Calculated properties

When ordered Mg0.25Cd0.5Zn0.25S (space group P3m1) (-1.2% uniaxial strain along [11-20]) is calculated with HSE06@PBE, the computed band gap is 2.6 eV.
When PbPtS4 (space group P-3m1) is calculated with PBE+D3(BJ), the lowest zone-center optical phonon frequency (negative if imaginary) is 31.41 cm-1.
We ran PBE+D3(BJ) on LiAuPbAl (space group F-43m) and found that its electronic density of states near the Fermi level (within about 0.2 eV) is 0.420 states/eV per atom and its ⟨vF⟩ is 9.101 10⁵ m/s.
We ran PBE on ZrVCu6 (space group Pmm2) and found that its density is 8.049 g/cm3, its ⟨dNN⟩ is 2.558 Å, its length of lattice vector a is 4.292 Å, its lattice constant b is 5.714 Å, its lattice parameter c is 4.403 Å and its average distance from the V site to its 12 nearest neighbors is 2.630 Å.
We ran PBEsol on TaNbN2 (space group Imm2) and found that its Voigt–Reuss–Hill shear modulus is 259.1 GPa, its Young's modulus E in the Hill approximation is 623.6 GPa, its Poisson's ratio from the Hill-averaged bulk and shear moduli is 0.204, its longitudinal acoustic velocity (polycrystalline average) is 7.708 km s⁻¹ and its polycrystalline shear wave velocity is 4.702 km s⁻¹.
We ran PBEsol on Ti6BSi2 (space group P-62m) (+1.6% biaxial strain in the (0001) plane, other dimensions held) and found that its electronic density of states near the Fermi level (within about 0.2 eV) is 0.644 states/eV per atom, its strain energy per atom is 8.592 meV/atom and its avg. in-plane stress (+ = tension) is 5.853 GPa.
We ran PET-MAD-S 1.6 (machine-learned potential) on Zr2SiN4 (space group I-42d) and found that its bulk modulus is 181 GPa.
When ordered Hf0.25Ti0.75O2 (space group Cmmm) (+0.5% biaxial strain in the (001) plane) is calculated with PBEsol, the computed band gap is 2.0 eV.
We ran PBE+D3(BJ) on nevskite (BiSe) (space group P-3m1) (-3% biaxial strain in the (0001) plane) (remark: doubtful) and found that its strain energy per atom is 12.62 meV/atom.
When InTe (space group C2/m) (-0.75% biaxial strain in the (001) plane) is calculated with PBE+D3(BJ), the strain energy per atom is 0.642 meV/atom and the avg. in-plane stress (+ = tension) is -0.443 GPa.
We ran GW (G₀W₀@PBE) on ordered Si0.5Ge0.5 (space group I-4m2) and found that its computed band gap is 0.9 eV. In experiments on Si0.5Ge0.5 (alloy, amorphous), the optical gap is 1.45 eV (film, hydrogenated a-Si,Ge:H, about 50 at.% Ge, glow discharge, Tauc plot).
When FeIrPt2 (space group Fm-3m) is calculated with PW91, the magnetic moment is 0.8 μ_B/atom.
We ran r²SCAN+rVV10 on TaReS2Se2 (space group P3m1) and found that its V/N is 20 A^3/atom.
We ran SevenNet-l3i5 (machine-learned potential) on GaAl2B2N5 (space group R3m) and found that its elastic stiffness coefficient c11 is 179.8 GPa, its elastic stiffness coefficient c12 is 404.3 GPa, its elastic stiffness coefficient c13 is 107.3 GPa, its elastic stiffness coefficient c33 is 566.5 GPa and its elastic stiffness coefficient c44 is 79.80 GPa.
When In2S3 (space group R-3c) (+2% biaxial strain in the (10-10) plane) is calculated with rev-vdW-DF2, the V/N is 23 A^3/atom. When unstrained In2S3 (R-3c) is measured, the volume is 21.83 Å³/atom (diffraction).
When a sheet of HfZrSiGeTe8 is calculated with r2SCAN, the hole eff. mass (directional harmonic avg.) is 0.241 m₀.
We ran PBE0@PBE on La3YO6 (space group Pm) and found that its computed lowest direct bandgap is 6.549 eV.
When Na2InScO4 (space group P-3m1) is calculated with PBEsol (remark: doubtful), the ⟨ε∞⟩ is 4.097.
We ran PBE on CuSi3 (space group P-6m2) and found that its V/N is 14 A^3/atom.
We ran GFN1-xTB (tight binding) on 4H-SiC (+1% uniaxial strain along [11-20]) and found that its V/N is 11 A^3/atom. Experimentally, unstrained SiC (24-layer polytype, R3m) has a volume of 10.37 Å³/atom (diffraction).
When ordered Ge0.125Si0.875 (space group P-43m) is calculated with r2SCAN, the V/N is 20 A^3/atom.
When Na2AuSn (space group F-43m) is calculated with PBEsol, the computed band gap is 0.0 eV.
When Na2VNbO6 (space group Fm-3m) is calculated with LDA (remark: doubtful), the average electron effective mass is 0.37 m₀.
When RuAgCu (space group Imm2) (at 3 GPa) is calculated with PET-OMat-S (machine-learned potential), the V/N is 14 A^3/atom.